Computed values

Q: What does DFT (r2SCAN) give for cubic SnIn in Pm-3m (remark: doubtful)?
A: The density of states within about 0.4 eV of the Fermi level is 0.409 states/eV per atom.

Task: estimate the vdW-DF-cx result for a neutral In interstitial in In in R-3m (27-atom cell, from the pure elements) (remark: doubtful: it includes the strain energy of another functional's geometry).
Answer: formation energy 0.68 eV

Experiment gives Ni (Fm-3m) a volume of 10.94 Å³/atom (293 K, diffraction).
Q: What does DFT-PBE give for cubic Ni in Fm-3m?
A: The volume is 10.9 Å³/atom.

Task: estimate the MACE-MPA-0 (machine-learned potential) result for a (100) slab of monoclinic TiHfGe<sub>2</sub>Si<sub>2</sub> in C2 (8.8 Å film).
Answer: surface energy 1.45 J/m2

Q: What does DFT-PBEsol give for a (100) slab of orthorhombic CoWSi in Pnma (12.0 Å film)?
A: The work function is 4.90 eV.

Task: estimate the DFT-PBE result for a (100) slab of tetragonal BiY<sub>2</sub>O<sub>2</sub> in I4/mmm (5.8 Å film).
Answer: mean distance to the nearest neighbour 2.357 Å, distance between the film's outermost nuclei 4.014 Å and shortest distance between two atoms 2.121 Å

Task: estimate the DFT (r2SCAN) result for W<sub>Ti</sub><sup>×</sup> (site 2 of 2) in monoclinic WTi<sub>3</sub>Si<sub>8</sub> in C2 (36-atom cell, from the pure elements).
Answer: formation energy 2.16 eV

Q: What does rSCAN give for Cu<sub>Sb</sub><sup>×</sup> (4-fold site) in tetragonal Cu<sub>2</sub>SrSb<sub>2</sub> in P4/nmm (30-atom cell)?
A: The density of states within about 0.4 eV of the Fermi level is 0.259 states/eV per atom.

Q: What does DFT (LDA) give for V<sub>Al</sub><sup>×</sup> (next to 6 Al and 6 Ni) in hexagonal Al<sub>5</sub>Ni<sub>2</sub> in P6<sub>3</sub>/mmc (28-atom cell, Ni-rich) (remark: doubtful: it includes the strain energy of another functional's geometry)?
A: The formation energy is 0.55 eV.

Task: estimate the DFT-PBEsol result for a (100) slab of monoclinic AgP<sub>2</sub> in P2<sub>1</sub>/c (11.3 Å film).
Answer: mean distance to the nearest neighbour 2.272 Å, distance between the film's outermost nuclei 9.075 Å and shortest distance between two atoms 2.191 Å

Task: estimate the DFT-PBEsol result for a (100) slab of β-Ga<sub>2</sub>O<sub>3</sub> (11.9 Å film).
Answer: mean distance to the nearest neighbour 1.869 Å, distance between the film's outermost nuclei 10.08 Å and shortest distance between two atoms 1.833 Å

Task: estimate the DFT-PBE result for V<sub>Ge</sub><sup>×</sup> in scheelite-type HfGeO<sub>4</sub> (24-atom cell, from the pure elements).
Answer: formation energy 10.45 eV

Q: What does EAM (force field) give for a (11-20) slab of rhombohedral AlCuAg in R3m (4.3 Å film)?
A: The surface energy is 1.33 J/m2.

Q: What does WC give for a (100) slab of monoclinic Pd<sub>2</sub>Pt<sub>3</sub> in C2/m (12.0 Å film) (remark: doubtful: it includes the strain energy of another functional's geometry)?
A: The surface energy is 1.85 J/m2.

Measurements on CrO2 (P42/mnm) find a volume of 9.50 Å³/atom (diffraction).
Q: What does PET-OMat-S (machine-learned potential) give for rutile-type CrO<sub>2</sub>?
A: The volume is 10.0 Å³/atom.

Task: estimate the DFT-PBE result for a (010) slab of orthorhombic MoW in Imma (8.9 Å film) (remark: doubtful: it includes the strain energy of another functional's geometry).
Answer: surface energy 3.05 J/m2

Task: estimate the DFT-PBE result for monoclinic Rh<sub>3</sub>Li<sub>2</sub>NaO<sub>6</sub> in C2/m.
Answer: formation energy -1.20 eV/atom

Q: What does DFT-PBE give for a (11-20) slab of rhombohedral PbSrTe<sub>2</sub> in R-3m (9.4 Å film)?
A: The electron affinity is 3.03 eV.

Task: estimate the RPBE result for Cu<sub>Fe</sub> (site 1 of 2) in monoclinic NiCoFe<sub>2</sub>B<sub>4</sub> in Pm (12.5% Cu).
Answer: density of states within about 0.4 eV of the Fermi level 0.458 states/eV per atom, spin polarisation near the Fermi level -8.20 %, net spin moment of the cell 1.212 μB and largest spin moment on one atom 0.678 μB

Task: estimate the MACE-MPA-0 (machine-learned potential) result for the (11-20) surface of HgZnSSe in P3m1 (4.0 Å film).
Answer: surface energy 0.12 J/m2

Task: estimate the DFT-PBE result for Ga substituting for In in TaInSe2 in P-6m2 (11.1% Ga).
Answer: density of states within about 0.4 eV of the Fermi level 0.451 states/eV per atom

As measured, bulk GeO2 (rutile, P42/mnm) has a band gap of 4.6 eV.
Task: estimate the HSE06@PBE result for a (100) slab of rutile GeO<sub>2</sub> in P4<sub>2</sub>/mnm (11.0 Å film).
Answer: theoretical smallest direct gap 4.038 eV

Q: What does DFT-PBEsol give for CoCu in P-6m2?
A: The formation energy is 0.16 eV/atom.

Q: What does WC give for a (110) slab of tetragonal NbTaC<sub>2</sub> in P4/mmm (11.1 Å film)?
A: The density of states within about 0.2 eV of the Fermi level is 0.352 states/eV per atom.